{"formula": "SnPbGe3Si3", "sg": "Pm", "xc": "DFT (PBEsol)", "volume [Å³/atom]": 24.8}
{"formula": "AgBiW2O8", "sg": "I-4", "xc": "MACE-MPA-0 (machine-learned potential)", "volume [Å³/atom]": 14.1}
{"formula": "tetragonal GeSSb2", "sg": "I-42d, tetragonal", "xc": "PET-MAD-S 1.6 (machine-learned potential)", "volume [Å³/atom]": 30.1}
{"formula": "monoclinic CaFeOTe", "sg": "P2_1/m, monoclinic", "xc": "r2SCAN+rVV10", "volume [Å³/atom]": 20.1}
{"formula": "CsCl-type CuPd", "xc": "HSE06 hybrid DFT", "volume [Å³/atom]": 13.5, "measured": "volume = 13.34 Å³/atom (diffraction)"}
{"formula": "TaNbRu4Pt2", "sg": "I4/mmm", "xc": "r2SCAN+rVV10", "volume [Å³/atom]": 14.6}
{"formula": "Ag4TeSe", "sg": "P4mm", "xc": "DFT-LDA", "volume [Å³/atom]": 23.0}
{"formula": "orthorhombic rhodium boride (Rh2B)", "sg": "Pnnm, orthorhombic", "xc": "HSE06 hybrid DFT", "volume [Å³/atom]": 11.7}
{"formula": "orthorhombic ordered Ga0.8In0.2Sb", "sg": "Imm2, orthorhombic", "xc": "r2SCAN meta-GGA", "volume [Å³/atom]": 30.0}
{"formula": "cubic niobium rhodium germanide (NbRhGe)", "sg": "F-43m, cubic", "xc": "r2SCAN meta-GGA", "volume [Å³/atom]": 17.5}
{"formula": "trigonal GaIO6Pb", "sg": "P312, trigonal", "case": "-0.5% biaxial strain in the (0001) plane", "xc": "DFT (PBEsol)", "volume [Å³/atom]": 13.8}
{"formula": "tetragonal ordered Cs0.5Rb0.5Au", "sg": "P4/mmm, tetragonal", "xc": "r2SCAN+D3(BJ)", "volume [Å³/atom]": 35.2}